Simulation summary

Mg5HfAg4 (P4/mmm), neutral Hf vacancy, 40-atom cell; PBEsol; density of states within about 0.4 eV of the Fermi energy: 0.440 states/eV per atom
La₂MnZnN (P4/mmm), neutral Zn-on-La antisite (Zn_La), 30-atom supercell; PBEsol; density of states within about 0.4 eV of the Fermi energy: 0.724 states/eV per atom; net spin magnetisation per cell: 0.000 μB; max. atomic spin moment m_s: 2.272 μB
Zr₂WTi₂C₅ (R3m), substitutional Ta on the Zr site (Ta_Zr) (site 1 of 2), substitution level 1/8; HISS; density of states within about 0.4 eV of the Fermi energy: 0.179 states/eV per atom
MgV₂O₄ (I4₁/amd); PBEsol (remark: not the ground state); density of states within about 0.4 eV of the Fermi energy: 0.646 states/eV per atom; electron spin polarization in an energy window around E_F: 72.78 %; max. atomic spin moment m_s: 1.497 μB [lab value: ordered moment 0.7 μB (for V, neutron diffraction)]
ZrIrCo₄ (F4̄3m), substitutional Rh on the Co site (Rh_Co), substitution level 1/16; HSE06; density of states within about 0.4 eV of the Fermi energy: 0.430 states/eV per atom; electron spin polarization in an energy window around E_F: -8.21 %; net spin magnetisation per cell: 29.65 μB; max. atomic spin moment m_s: 2.120 μB
SrMg2Pd (Cmcm); r2SCAN; density of states within about 0.4 eV of the Fermi energy: 0.525 states/eV per atom
NbWSSe₃ (Pmn2₁), substitutional Te on the S site (Te_S), substitution level 1/4; HSE06+D3(BJ); density of states within about 0.4 eV of the Fermi energy: 0.270 states/eV per atom
Y₄SbAsSe₂ (P2/m), substitutional Sn on the Sb site (Sn_Sb), substitution level 1/4; PBEsol; density of states within about 0.4 eV of the Fermi energy: 0.332 states/eV per atom